With PET-MAD-S 1.6 (machine-learned potential), we obtain for a neutral Ge antisite on the Si site (Ge_Si) (site 4 of 7) in ordered Sn₀.₂Ge₀.₁Si₀.₇ in No. 44 (30-atom cell, chemical potentials of the pure elements) a defect formation enthalpy ΔHf of -0.04 eV.
With HSE06, we obtain for a sheet of Si4H (with Br for the outermost H) an electron affinity (EA) of 4.38 eV.
With PBE, we obtain for the (0001) face of Sc₂O₃ (scandium sesquioxide) in No. 167 (9.4 Å thick film) a calculated band gap of 4.14 eV. In the lab, bulk Sc2O3 (Ia-3) shows a band gap of 6.3 eV.
With PBEsol, we obtain for a Ga-on-Al substitution (Ga_Al) (next to 8 Rh) in IrRh₄Al₅ in No. 83 (1 of 15 replaced) a substitution energy E_sub of 0.78 eV.
With LDA, we obtain for the (101) surface of Cu2Al3 in I4/mmm (5.4 Å film) a WF of 4.49 eV.
Calculations on a neutral missing P atom (v_P) in In₃PAs₂ in No. 156 (24-atom cell, chemical potentials of the pure elements) with SevenNet-l3i5 (machine-learned potential) yield a defect formation enthalpy ΔHf of 1.92 eV.
Calculations on a two-dimensional (2D) nanosheet of WSSe in No. 164 (2-layer stack) with SCAN yield an E_vac − E_VBM of 5.88 eV.
With PET-MAD-S 1.6+D3(BJ) (machine-learned potential), we obtain for SnPtS₄ in No. 10 an incompressibility of 46 GPa.
With optB88-vdW, we obtain for a neutral missing Cd atom (v_Cd) in ordered Mg₀.₂₅Cd₀.₂₅Zn₀.₅S in No. 38 (cell size N_atoms = 32) (remark: doubtful: the moment doesn't fit the electron count, so bands are partly filled on this k-mesh) a total spin moment per cell of 1.112 μB and a maximum spin magnetic moment on a single atom of 0.285 μB.
With PBEsol, we obtain for a two-dimensional (2D) nanosheet of Pb₃Bi₂Sb₄Te₁₂ (remark: doubtful: the cell and its end members may not have kept one structure) a mixing energy relative to isostructural PbBi₂Te₄ and PbSb₂Te₄ sheets of -0.621 meV/atom.
Calculations on a vanadium-on-Ti substitution (site 1 of 3) in SrPb₂Ti₃O₉ in No. 99 (with 16.7% vanadium) with HSE06 (remark: doubtful) yield a calculated widest DOS gap near the Fermi level EF of 1.522 eV.
Calculations on TaNb2MoAl12 in Pmmm with LDA yield an electronic DOS in a window of about ±0.4 eV centered on the Fermi energy of 0.266 states/eV per atom.
Calculations on SiSb2O7 in P63/m with PBE yield an E_f of -1.50 eV/atom.
Calculations on CsAg₃Cl₄ in No. 221 with MACE-MPA-0 (machine-learned potential) (remark: doubtful: the cell and its end members may not have kept one structure) yield an energy relative to the composition-weighted average of CsCl and AgCl in their Fm-3m forms of 202.3 meV/atom.
Calculations on SiGe7 in P-43m with PBE yield a cell volume per atom of 23.3 Å3/atom.
With r2SCAN, we obtain for a neutral Hf antisite on the Zr site (Hf_Zr) in Hf₂ZrCN₂ in No. 156 (cell size N_atoms = 24) an average nearest-neighbor outward relaxation at the defect site of -0.023 Å and a maximum host-atom displacement of 0.028 Å.